{"compound": "ZnAsP", "space_group": "I212121", "method": "HISS+SOC", "calculated energy band gap [eV]": 1.6}
{"compound": "marshite (CuI)", "system": "at 2 GPa", "method": "DFT (LDA)", "V/N [A^3/atom]": 25, "measured": "CuI (F-43m) at ambient pressure: volume 29.08 Å³/atom (diffraction)"}
{"compound": "ordered Mg0.75Zn0.25Te", "space_group": "P-43m", "system": "+4.5% biaxial strain in the (111) plane, other dimensions held", "method": "hybrid DFT (HSE06)", "calculated energy band gap [eV]": 2.3}
{"compound": "Ba3SrAu2O4I2", "space_group": "Cm", "method": "SevenNet-l3i5 (machine-learned potential)", "formation energy from the elements [eV/atom]": -1.9}
{"compound": "SbInSe2Te", "space_group": "Cm", "method": "r2SCAN+D3(BJ)", "formation energy from the elements [eV/atom]": -0.4}
{"compound": "SiO2", "space_group": "P21", "method": "DFT-PBEsol", "static relative permittivity": 4, "measured": "SiO2 (amorphous): static permittivity 3.9 (298 K)"}
{"compound": "Rh3AsP", "space_group": "I212121", "method": "hybrid DFT (HSE06)", "V/N [A^3/atom]": 14}
{"compound": "BaSrMgAs2", "space_group": "Cmc21", "method": "DFT (r2SCAN)", "length of lattice vector a [angstrom]": 4.543, "unit-cell parameter b [angstrom]": 17.57, "c-axis length [angstrom]": 7.666, "calculated density [g/cc]": 4.333, "mean NN distance [angstrom]": 2.899, "minimum first-shell distance around Sr [angstrom]": 3.069}